Simulation summary

Q: What does LDA give for Mo1 N2 Ru1 (R-3m, No. 166)?
A: The volume is 10 Å³/atom.

Task: estimate the PBEsol+D3(BJ) result for Ag1 N1 O2 (Imm2, No. 44).
Answer: calculated smallest direct gap 1.629 eV

Task: estimate the PBE result for In1 N6 Sc5 (P2/m, No. 10) (-2% uniaxial strain along [010]).
Answer: volume 12 Å³/atom

Q: What does PBE give for a sheet of PbSnO2 (remark: doubtful)?
A: The electron affinity is 3.1 eV.

Q: What does revPBE give for LiInTe2 (P-4m2)?
A: The mean electron mass is 0.14 m_e.

Task: estimate the PBE result for Cr1 La1 Sb3 (Pbcm, No. 57).
Answer: density of states within about 0.4 eV of the Fermi level 0.550 states/eV per atom, spin polarisation near the Fermi level 17.69 % and largest spin moment on one atom 2.530 μB
As measured, it has an ordered moment of 1.61 μB (single crystal, for Cr, 2 K, SQUID magnetometry).

Q: What does LDA give for Ge2SbAsTe5 (P3m1) (-0.8% biaxial strain in the (0001) plane) (remark: doubtful: the gap is so narrow that the bands may be crossed or inverted)?
A: The calculated band gap is 0.1 eV.

Q: What does PET-MAD-S 1.6 (machine-learned potential) give for C2 Hf1 Si1 (P3m1, No. 156) (-1.5% biaxial strain in the (11-20) plane, other dimensions held)?
A: The energy relative to the unstrained cell is 8.000 meV/atom and the mean in-plane stress, positive in tension is -6.761 GPa.